Calculated properties

Crystal	Symmetry	Theory	Result	measured
O'3-NaNiO2	-	GGA-PBEsol	m_spin(Ni) 0.65 Bohr magnetons	ordered moment 1 μB (monoclinic Jahn-Teller distorted layered structure, powder, for Ni, neutron diffraction)
K2Au2SnS4	P-1, No. 2	vdW-DF3-opt2	formation energy per atom -0.71 eV atom⁻¹	-
MnSO4	Cmcm	RPBE	m_spin(Mn) 4.16 Bohr magnetons	ordered moment 4.8 μB (orthorhombic, for Mn, 4.2 K)
alpha-BeH2	Ibam, No. 72	B3LYP	elastic modulus C33 87.5 GPa; elastic modulus C44 32.8 GPa; elastic modulus C66 20.2 GPa	-